With SCAN+rVV10, we obtain for MnIn (space group P6/mmm) a density of states N(E) averaged over approximately EF ± 0.2 eV of 0.520 states/eV per atom, a spin polarization around the Fermi energy of -49.62 % and a largest on-site spin moment of 3.741 μB.

Calculations on AuPtScMg (space group F-43m) (lattice parameters set to MgScPtCu values) with optPBE-vdW yield a density of states N(E) averaged over approximately EF ± 0.2 eV of 0.482 states/eV per atom and a mean magnitude of the group velocity on the Fermi surface of 8.134 10⁵ m/s.

Calculations on GaAg2CaGe (space group I4mm) with r2SCAN meta-GGA yield a mean atomic volume of 20.4 Å³/atom.

With HISS, we obtain for CdBeSeTe (space group Pmm2) (+1.5% equibiaxial strain in (100)) a calculated Eg of 1.96 eV.

With GGA-PBEsol, we obtain for Ta2NbHfGe2 (space group Cmcm) (pressurized to 5 GPa) a mean atomic volume of 17.0 Å³/atom.

With GGA-PBEsol, we obtain for InGa2Sb3 (space group I-4m2) (at 1 GPa) (remark: without LO-TO splitting) a highest phonon wavenumber at q = 0 (without LO–TO splitting) of 214 cm⁻¹.

With SCAN+rVV10, we obtain for Al6GaP2As5 (space group R3m) (remark: doubtful: it includes the strain energy of another functional's geometry) a formation energy per atom of -0.59 eV per atom.

With rMS-RPBEl, we obtain for AlCa2N4 (space group I4/mmm) (lattice parameters set to Ca2AlO4 values) a density of states N(E) averaged over approximately EF ± 0.2 eV of 0.776 states/eV per atom.

With r2SCAN meta-GGA, we obtain for ordered Cd0.625Hg0.375S (space group P3m1) a harmonic average of the effective mass of holes over crystal directions of 0.307 m_e.

With r2SCAN meta-GGA, we obtain for RbICl (space group P-1) a total (electronic + ionic) dielectric constant of 7.6.

Calculations on Ni5Ge (space group Cmmm) with HSE06 hybrid DFT (remark: doubtful: the result may have an error that comes from the set-up or the analysis) yield a softest optical mode frequency at q = 0 (negative if unstable) of -159.9 cm⁻¹.

Calculations on diantimony triselenide (space group Fdd2) with HSE06 hybrid DFT yield a mean atomic volume of 31.4 Å³/atom. In the lab, Sb2Se3 (Pnma) shows a volume of 27.09 Å³/atom (diffraction).